Simulation summary

| crystal | space group | case | method | remark | directionally averaged hole effective mass (harmonic mean) [m₀] | expt. |
|---|---|---|---|---|---|---|
| rhombohedral tungsten(IV) sulfide | - | - | LDA | - | 0.619 | WS2 (single-layer 2H, P63/mmc): hole mass = 0.45 m_e (monolayer, doped, 85 K, ARPES) |
| Zr3HfO8 | Pmm2 | +3% uniaxial strain along [001], other dimensions held | r2SCAN | doubtful | 1.327 | - |